crystal, space group, case, theory, remark, result, measured
zinc orthosilicate phase III, -, ε_biax = -0.5% in the (010) plane, DFT-PBEsol, -, E(ε) − E(0) 0.219 meV/atom; mean in-plane stress (negative in compression) -0.580 GPa, -
face-centered cubic gold, -, -, r2SCAN+SOC, -, density of states within about 0.4 eV of the Fermi energy 0.282 states/eV per atom, -
Ag2VPO6, #12, at 6 gigapascals, DFT-PBEsol, -, average volume per atom 11.2 Å³ per atom, Ag2VPO6 (C2/m) at ambient pressure: volume = 12.33 Å³/atom (diffraction)
Ag2GeMoN4, I-4, -, SOGGA, doubtful: the gap is so narrow that the bands may be inverted, harmonic average of the effective mass of holes over crystal directions 1.031 m₀, -
Pb2CdS2Se, Cm, +3% biaxial strain in the (001) plane, DFT-r2SCAN, -, lowest optical-branch frequency at the BZ center (negative for an imaginary mode) 35.12 1/cm; mean electronic dielectric constant ε∞ 9.964; orientationally averaged refractive index in the long-wavelength limit 3.157, -
YRuRh2C, #123, -, PET-OMat-S (machine-learned potential), -, average volume per atom 14.4 Å³ per atom, -
In3As2Sb, #44, -, PET-MAD-S 1.6 (machine-learned potential), -, isotropic average of the lattice thermal conductivity tensor at room temperature 11.94 W/m·K; Tr(κL)/3 at room temperature with zero isotopic mass variance 11.97 W/m·K, -
Ta3NbAs4S4, Pm, -, DFT-PBEsol, -, lowest optical-branch frequency at the BZ center (negative for an imaginary mode) 54.63 1/cm, -